DFT results

Within HSE06, MgAg₂SnS₄ (P4̄2m) is found to have a calculated minimum direct energy gap of 1.700 eV and a m_h* (harmonic average over directions) of 0.542 m0.

LiSeAsS (Cm) was studied in optPBE-vdW, where its calculated minimum direct energy gap equals 0.720 eV.

CuSbSeTe (R3̄m) was studied in LDA (VWN), where its calculated minimum direct energy gap equals 0.306 eV.

Within HSE06, Cd₃Zn₂Te₅ (Cm) is found to have a calculated minimum direct energy gap of 1.826 eV. Experimentally, Zn0.40Cd0.60Te (alloy, F-43m) has a band gap of 1.84 eV (film, 4.5 K, exciton photoluminescence plus binding energy).

Within evGW0@r2SCAN, Sr₂PbH₈ (C2/m) (on the lattice of Sr2SnH8) is found to have a calculated minimum direct energy gap of 3.362 eV.

YAl2GaN4 (Cmmm) (on the lattice of ScAl2GaN4) was studied in r²SCAN, where its calculated minimum direct energy gap equals 2.810 eV.

Within LDA, ZnAl4As4S (R3m) is found to have a calculated minimum direct energy gap of 1.419 eV.

Within DD-r2SCANH, Na₂PdF₃Cl (Amm2) is found to have a calculated minimum direct energy gap of 4.046 eV.

Within HSE06, GaB₂N₂P (Fmm2) is found to have a calculated minimum direct energy gap of 2.324 eV.

HgMg₅Se₄Te₂ (P3m1) was studied in r²SCAN, where its calculated minimum direct energy gap equals 0.957 eV.

Sr₄Te₃S (Pm3̄m) (+2% uniaxial strain along [001]) was studied in PBE0, where its calculated minimum direct energy gap equals 3.490 eV.

Within r2SCAN+D3(BJ), ZrTeClI (R3m) is found to have a calculated minimum direct energy gap of 1.038 eV.

Within HISS+SOC, TiMo₂S₃Se₃ (Cm) is found to have a calculated minimum direct energy gap of 0.759 eV.

Within r2SCAN0, RbNbP₂O₈ (C2/m) is found to have a calculated minimum direct energy gap of 5.464 eV.

NaAu₃ZrTe₄ (P4̄2m) (-3.6% biaxial strain in the (100) plane, other dimensions held) was studied in HSE06, where its calculated minimum direct energy gap equals 1.535 eV, its m_h* (harmonic average over directions) equals 0.515 m0, its total energy per atom referenced to zero strain equals 26.29 meV/atom and its mean in-plane stress σ_∥ (positive = tensile) equals -4.211 GPa.

Ba₈Sn₃GeP₈ (P1) (-2.4% biaxial strain in the (001) plane) was studied in r2SCAN-L, where its calculated minimum direct energy gap equals 0.557 eV.

ScIn₅B₂N₈ (P3m1) was studied in HSE06, where its calculated minimum direct energy gap equals 1.213 eV and its m_h* (harmonic average over directions) equals 0.455 m0.

Ca6As3P (Cm) was studied in r2SCAN0, where its calculated minimum direct energy gap equals 2.927 eV.

y-Y₂Si₂O₇ was studied in WC, where its calculated minimum direct energy gap equals 5.407 eV.

Within HSE06+D3, PbZnTe₂ (R3m) (+2% biaxial strain in the (0001) plane) is found to have a calculated minimum direct energy gap of 1.130 eV, a total energy per atom referenced to zero strain of 5.254 meV/atom and a mean in-plane stress σ_∥ (positive = tensile) of 1.171 GPa.

Mg2SnO4 (Cmc21) was studied in PBEsol, where its calculated minimum direct energy gap equals 2.653 eV.

Within DD-RSH-CAM, CaInCl₃ (R3m) is found to have a calculated minimum direct energy gap of 6.040 eV.

Within PBEsol, Cs₃AuGe₄ (Pmmn) (+2.4% biaxial strain in the (001) plane) is found to have a calculated minimum direct energy gap of 0.970 eV.

Bi2WO6 (Aea2) (+2% biaxial strain in the (100) plane, other dimensions held) was studied in DD-RSH-CAM, where its calculated minimum direct energy gap equals 4.512 eV.